Compound & Symmetry & Case & Theory & Remark & Result & experimental value \\
\hline
As$_8$Mo$_2$NbTa & P1 & - & PET-OMAD-S (machine-learned potential) & - & isotropic aggregate V$_S$ 3.041 km/s; Debye temperature from elastic wave velocities 390.1 K & - \\
Cl$_2$NbS$_2$ & C2/m & - & SevenNet-0+D3(BJ) (machine-learned potential) & - & atomic volume 19.9 Å³/atom & volume 21.75 Å³/atom (diffraction) \\
Pt3Ag2 & C2/m & Cd substituting for Ag, 8.33% Cd & DFT-r2SCAN & - & mean density of states in a window of roughly ±0.4 eV centred on E$_F$ 0.769 states/eV per atom & - \\
CaI$_2$ & Pnnm & (001) facet, 13.7 Å slab & DFT (LDA) & doubtful: it includes the strain energy of another functional's geometry & surface formation energy 0.34 J m⁻² & - \\